Tl4SnS3 (P4/ncc): theory against experiment

### Density
| source | value | notes |
|---|---|---|
| r2SCAN+rVV10 | 7.89 g/cm³ | calculated |
| r²SCAN | 7.5 g/cm³ | calculated |
| expt. | 7.85 g/cm³ | directly measured density |
| expt. | 7.84 g/cm³ | tetragonal |

### Volume
| source | value | notes |
|---|---|---|
| r²SCAN | 28.56 Å³/atom | calculated |
| r2SCAN+rVV10 | 27.15 Å³/atom | calculated |
| expt. | 27.26 Å³/atom | diffraction |